Electronic dielectric constant: theory against experiment

face-centered cubic Ar. Calculations give 1.86 with r2SCAN+rVV10 shifted to the HSE06 gap. Experiment gives 1.66 and 1.67 (solid).

PbI2 (P-3m1). Calculations give 7.02 with LDA. Experiment gives 6.1 (2H, in the basal plane), 5.9 (2H, along c) and 7.2 (single crystal, in the basal plane, 300 K, spectroscopic ellipsometry).

1T-SnSe2 (P-3m1). Calculations give 9.22 with r2SCAN, 9.21 with r2SCAN and r2SCAN+rVV10 and 8.7 with HSE06. Measurements give 10.7 (in the basal plane, infrared reflectivity) and 9.4 (along c).

HgS (P3221). Calculations give 6.278 with PBE. Measurements give 6.25 (α, in the basal plane), 7.9 (α, along c) and 8.4 (along c, optical measurement below the gap).

niningerite (MgS). Calculations give 4.9 with r2SCAN, 5.59 with LDA and 5.375 with PBE. Measurements give 5.11 (rock-salt) and 5.1 (rock salt).

fluorite-type SrCl2 (Fm-3m). Calculations give 2.88 with PBE, 3.017 with PBEsol and 2.72 with HSE06. Measurements give 2.72 (fluorite) and 2.86 (Lorentz-oscillator analysis of infrared reflectivity).

rock-salt BaSe (Fm-3m). Calculations give 5.493 with PBEsol, 4.67 with HSE06 and 4.62 with PBE0. Experiment gives 4.97 (rock-salt) and 4.9 (rock-salt).

GaSe (P-6m2). Calculations give 6.66 with HSE06, 6.86 with r2SCAN and 6.86 with r2SCAN+rVV10 and r2SCAN. Experiment gives 7.3 (ε, single crystal, in the basal plane, 298 K, near 1 um, interference fringes), 7.1 (ε, single crystal, in the basal plane, 298 K, 0.8-1.1 um, reflectance), 6.73 (ε, in the basal plane, infrared reflectivity) and 7.45 (in the basal plane, infrared channel spectra).